{"formula": "monoclinic RuPtInSb", "sg": "Cm, no. 8", "case": "(001) in-plane biaxial strain of +1.2%", "xc": "DFT (r2SCAN)", "cell volume per atom [Å3/atom]": 19.6}
{"formula": "tetragonal Li2TaAsO6", "sg": "P4/m, no. 83", "xc": "MACE-MPA-0 (machine-learned potential)", "Hill shear modulus [GPa]": 107.3, "isotropic Young's modulus in the Voigt–Reuss–Hill (VRH) scheme [GPa]": 260.7, "c11 [GPa]": 267.3, "c12 [GPa]": 111.6, "c13 [GPa]": 59.28, "c33 [GPa]": 381.3}
{"formula": "tetragonal Sb2Sr2MgFe2O8", "sg": "I4/mmm, no. 139", "xc": "PBE+D3(BJ)", "crystallographic density D_x [g/cm^3]": 5.645, "mean distance to the closest neighbouring atom [Å]": 2.094, "a-axis length [Å]": 3.654, "c [Å]": 30.08, "mean distance d_avg of the 8 nearest atoms from the Mg site [Å]": 2.296}
{"formula": "GeSb2Te4", "case": "sheet, -0.5% uniaxial strain in its plane, at right angles to a shortest lattice vector", "xc": "DFT-PBEsol", "remark": "doubtful", "electron affinity [eV]": 4.15}
{"formula": "Fe3Co2Ni", "sg": "P4/mmm", "case": "+3.6% shear strain between [100] and [001]", "xc": "DFT-PBEsol", "magnetization M [μB per atom]": 2.04}
{"formula": "tetragonal SrIBr", "sg": "P4/nmm, no. 129", "case": "P = 1 GPa", "xc": "LAK", "cell volume per atom [Å3/atom]": 38.1}
{"formula": "tetragonal Pt5InP", "sg": "P4/mmm, no. 123", "case": "(001) in-plane biaxial strain of +0.75%", "xc": "DFT-PBEsol", "DOS near E_F (about ±0.2 eV) [states/eV per atom]": 0.170, "E_strain [meV atom⁻¹]": 1.924, "⟨σ_∥⟩ (tension positive) [GPa]": 2.756}
{"formula": "rhombohedral Cs4CdMn3F12", "sg": "R-3m, no. 166", "xc": "PBE+U", "ΔH_f [eV atom⁻¹]": -2.94}
{"formula": "orthorhombic MgZn2O3", "sg": "Imm2, no. 44", "case": "+2% strain along [010], no Poisson relaxation", "xc": "DFT-PBE", "remark": "doubtful", "direction-averaged hole mass m_h (harmonic mean) [m0]": 0.654}
{"formula": "Ti2CSn MAX phase", "case": "(0001) in-plane biaxial strain of +1.6%", "xc": "DFT-PBEsol", "DOS near E_F (about ±0.2 eV) [states/eV per atom]": 0.461, "E_strain [meV atom⁻¹]": 7.475, "⟨σ_∥⟩ (tension positive) [GPa]": 4.962}
{"formula": "orthorhombic ScBN2", "sg": "Pmmn, no. 59", "xc": "MACE-MPA-0 (machine-learned potential)", "remark": "doubtful: it relaxed to a cell whose proportions differ from the given one's by over 8%", "ΔH_f [eV atom⁻¹]": -0.84}
{"formula": "monoclinic SiSBr2", "sg": "C2/m, no. 12", "xc": "DFT (LDA)", "cell volume per atom [Å3/atom]": 24.9}
{"formula": "rhombohedral SnSi4C5", "sg": "R3m, no. 160", "case": "(10-10) in-plane biaxial strain of -0.75%", "xc": "PBE+D3(BJ)", "average electron effective mass [m0]": 0.37}
{"formula": "ScZnInO4", "sg": "R3m", "case": "+3% shear strain between [0001] and [11-20]", "xc": "DFT-PBEsol", "computed band gap E_g [eV]": 1.83}
{"formula": "Pd5Co3Ni2", "sg": "Cmmm", "xc": "revPBE", "N(E_F) [states/eV per atom]": 1.472, "spin polarization ratio near the Fermi energy [%]": -81.12, "highest spin moment of any atom [μB]": 2.007}
{"formula": "YSc2InN4", "sg": "Pmm2", "xc": "rSCAN", "average electron effective mass [m0]": 0.31}
{"formula": "cubic PdNiSi", "sg": "F-43m, no. 216", "xc": "DFT (LDA)", "cell volume per atom [Å3/atom]": 13.7}
{"formula": "ReSTe", "sg": "P-6m2", "xc": "rSCAN", "DOS near E_F (about ±0.2 eV) [states/eV per atom]": 0.842}
{"formula": "tetragonal SeO2", "sg": "P41212, no. 92", "xc": "DFT-PBE", "cell volume per atom [Å3/atom]": 16.2, "observed": "SeO2 (P42/mbc): volume = 14.75 Å³/atom (286 K, diffraction)"}
{"formula": "trigonal Ga3AlAs4", "sg": "P3m1, no. 156", "xc": "DFT-PBE", "ΔH_f [eV atom⁻¹]": -0.37}
{"formula": "tetragonal PbSnO2Se", "sg": "I4mm, no. 107", "xc": "DFT (r2SCAN)", "remark": "doubtful: it includes the strain energy of another functional's geometry", "ΔH_f [eV atom⁻¹]": -0.99}
{"formula": "BaSrTi2O6", "sg": "Fm-3m", "case": "-2% biaxial strain in the (111) plane", "xc": "CHGNet 0.3.0 (machine-learned potential)", "E_strain [meV atom⁻¹]": 10.13, "⟨σ_∥⟩ (tension positive) [GPa]": -6.559}
{"formula": "RbAu3S2", "sg": "C2/m", "xc": "HSE06@PBE", "computed min. direct gap [eV]": 2.284}
{"formula": "monoclinic GeSnO4", "sg": "P21/c, no. 14", "case": "(001) in-plane biaxial strain of +1.6%, no out-of-plane cell relaxation", "xc": "DFT-PBE", "E_strain [meV atom⁻¹]": 6.638, "⟨σ_∥⟩ (tension positive) [GPa]": 5.703}
{"formula": "monoclinic MnFe2Pd3", "sg": "P2/m, no. 10", "xc": "DFT (r2SCAN)", "remark": "doubtful: it includes the strain energy of another functional's geometry", "ΔH_f [eV atom⁻¹]": -0.22}
{"formula": "orthorhombic TiSiO4", "sg": "Cmmm, no. 65", "xc": "DFT-PBE", "computed min. direct gap [eV]": 1.028}
{"formula": "CuC2N2Se2", "case": "sheet, on the lattice of CuC2N2S2", "xc": "r²SCAN+SOC", "vacuum work function [eV]": 5.26}
{"formula": "trigonal CdSe", "sg": "P3221, no. 154", "xc": "GW (G₀W₀@PBE)", "computed band gap E_g [eV]": 0.96, "observed": "CdSe (phase not stated): band gap = 1.7 eV (n-type electrode)"}
{"formula": "wurtzite BP", "sg": "P63mc", "xc": "DFT (LDA)", "cell volume per atom [Å3/atom]": 11.3, "observed": "BP (F-43m): volume = 11.68 Å³/atom (diffraction)"}
{"formula": "hexagonal Pd6Ge2Si", "sg": "P-62m, no. 189", "case": "(0001) in-plane biaxial strain of +1.2%", "xc": "DFT-PBEsol", "DOS near E_F (about ±0.2 eV) [states/eV per atom]": 0.257}
{"formula": "ZrSnSe4", "case": "2D sheet, strained +1.5% along both in-plane axes", "xc": "DFT (r2SCAN)", "min. optical phonon freq. at Γ (imag. as negative) [cm⁻¹]": 25.74}
{"formula": "Li2BrCl", "sg": "Imma", "xc": "PET-MAD-S 1.6+D3(BJ) (machine-learned potential)", "ΔH_f [eV atom⁻¹]": -2.02}